First-principles data

At the TM level, AlNbO4 (Pnc2) (+2.4% uniaxial strain along [100]) shows a theoretical minimum direct band gap of 3.352 eV.

At the HSE06 hybrid DFT level, LaMoN3 (Cmcm) shows a theoretical minimum direct band gap of 1.960 eV.

At the r2SCAN+D3(BJ) level, In3AlP3As (Cm) (on the lattice of In3AlP3Sb) shows a theoretical minimum direct band gap of 0.966 eV.

According to evGW@r2SCAN, ordered Zn₁.₅Cd₀.₅OS (C2, monoclinic) (+1% biaxial strain in the (001) plane) has a theoretical minimum direct band gap of 2.573 eV.

At the DFT (PBEsol) level, RbMgSb (P4/nmm, tetragonal) (at 1.5 GPa) shows a theoretical minimum direct band gap of 1.162 eV.

At the revPBE0 level, N (C2/c, monoclinic) (-2% uniaxial strain along [001]) shows a theoretical minimum direct band gap of 10.54 eV. Experiment gives N2 (Pa-3) an optical gap of 8.5 eV (film, 6 K, VUV absorption).

According to GW (G0W0@r2SCAN), BaSiN2 (I-42d) (+2.4% biaxial strain in the (110) plane) has a theoretical minimum direct band gap of 3.751 eV. In the lab, unstrained BaSiN2 (Cmce) shows an optical gap of 4.1 eV (roughly, at an unstated temperature).

At the mBJ level, Rb₂AgCuTe₂ (P-6m2, hexagonal) shows a theoretical minimum direct band gap of 1.415 eV.